Simulation summary

orthorhombic YPtGe [Pnma] was studied in r²SCAN, where its cell volume per atom equals 19 Å³ per atom.
Within r²SCAN, trigonal LiLuTeS [P3m1] is found to have a cell volume per atom of 26 Å³ per atom.
Within r²SCAN+rVV10, rhombohedral KIn$_2$Se$_2$ [R$\bar{3}$m] is found to have a cell volume per atom of 32 Å³ per atom.
Within r²SCAN+rVV10, VZn2 [Cmmm] is found to have a cell volume per atom of 14 Å³ per atom.
monoclinic Hf$_2$NiAs [P2$_1$/m] was studied in r²SCAN+rVV10, where its cell volume per atom equals 17 Å³ per atom.
tetragonal AgZn$_2$InS$_4$ [I$\bar{4}$2m] was studied in r²SCAN, where its cell volume per atom equals 22 Å³ per atom.
In experiments on Ba2YGaTe5 (Cmc21), the volume is 34.73 Å³/atom (153 K, diffraction). Within r²SCAN, Ba2YGaTe5 [Cmc21] is found to have a cell volume per atom of 36 Å³ per atom.
Experiment gives TmVO4 (I41/amd) a volume of 12.66 Å³/atom (diffraction). zircon-type TmVO$_4$ was studied in r²SCAN, where its cell volume per atom equals 13 Å³ per atom.
In the lab, Na2CuP (Cmcm) shows a volume of 20.05 Å³/atom (diffraction). orthorhombic Na$_2$CuP [Cmcm] was studied in r²SCAN+rVV10, where its cell volume per atom equals 19 Å³ per atom.
monoclinic AlMoO$_3$ [P2$_1$/m] was studied in r²SCAN, where its cell volume per atom equals 11 Å³ per atom.
When Zn2V2O7 (C2/m) is measured, the volume is 12.71 Å³/atom (diffraction). Within r²SCAN, alpha-Zn$_2$V$_2$O$_7$ is found to have a cell volume per atom of 13 Å³ per atom.
Within r²SCANh, Sr6ScGa(BO3)6 [R-3] is found to have a cell volume per atom of 12 Å³ per atom.
Within r²SCAN+D4, trigonal TiTeS [P3m1] is found to have a cell volume per atom of 24 Å³ per atom.
Within r²SCAN, cubic Hf$_3$InC [Pm$\bar{3}$m] is found to have a cell volume per atom of 18 Å³ per atom.
CuAu-ordered InGaP$_2$ was studied in B3LYP, where its cell volume per atom equals 24 Å³ per atom.
cubic MgZn$_3$Se$_4$ [P$\bar{4}$3m] was studied in r²SCAN, where its cell volume per atom equals 24 Å³ per atom.
hexagonal Ba$_2$Cu$_6$P$_3$ [P$\bar{6}$2m] was studied in r²SCAN+rVV10, where its cell volume per atom equals 20 Å³ per atom.
Within r²SCAN+rVV10, monoclinic Ba$_2$SiTe$_4$ [P2$_1$/m] is found to have a cell volume per atom of 37 Å³ per atom.
Experiment gives Sr2Si (Pnma) a volume of 33.35 Å³/atom (diffraction). Within r²SCAN, orthorhombic Sr$_2$Si is found to have a cell volume per atom of 33 Å³ per atom.
TiCrC2 [P63/mmc] was studied in r²SCAN, where its cell volume per atom equals 9 Å³ per atom.
Within HSE06, Mg3TeO6 [R-3] is found to have a cell volume per atom of 11 Å³ per atom.
Experiment gives Cu2S (P43212) a volume of 15.02 Å³/atom (diffraction). Cu2S [P43212] was studied in B3LYP, where its cell volume per atom equals 16 Å³ per atom.
Within r²SCAN, triclinic RbMn$_6$O$_{12}$ [P$\bar{1}$] is found to have a cell volume per atom of 11 Å³ per atom.
Within HSE06, triclinic CuV$_2$O$_6$ [P$\bar{1}$] is found to have a cell volume per atom of 13 Å³ per atom.